Computed values

Within PBEsol+DMFT, Al<sub>4</sub>CuNi<sub>2</sub> (C2/m, no. 12) is found to have a calculated E<sub>g</sub> of 0.0 eV.
AuNiPtZn (P4/mmm, no. 123) (FM spin arrangement) was studied in PBEsol+SOC, where its calculated E<sub>g</sub> equals 0.0 eV.
C6N4 (P21/c) was studied in HSE06+D3, where its calculated E<sub>g</sub> equals 3.2 eV.
Within DFT (LDA), GeMgO<sub>6</sub>Zn<sub>4</sub> (P3, no. 143) is found to have a calculated E<sub>g</sub> of 1.7 eV.
S<sub>3</sub>Sn<sub>2</sub>Te<sub>3</sub>Zr (P3m1, no. 156) (ε = +1.6% along [11-20], all other strain components zero) was studied in DFT-HSE06, where its calculated E<sub>g</sub> equals 0.0 eV.
IS<sub>2</sub> (C2/m, no. 12) was studied in HSEsol, where its calculated E<sub>g</sub> equals 1.4 eV.
Within DFT-r2SCAN, Ge<sub>2</sub>Ni<sub>3</sub>Zr (P6<sub>3</sub>/mmc, no. 194) is found to have a calculated E<sub>g</sub> of 0.0 eV.
Within B3PW91, scheelite-type barium molybdate(VI) (I4<sub>1</sub>/a, no. 88) (+3% biaxial (001) strain at constant perpendicular cell length) is found to have a calculated E<sub>g</sub> of 6.0 eV. As measured, unstrained BaMoO4 (I41/a) has a band gap of 4.43 eV (Urbach fit of absorption edge).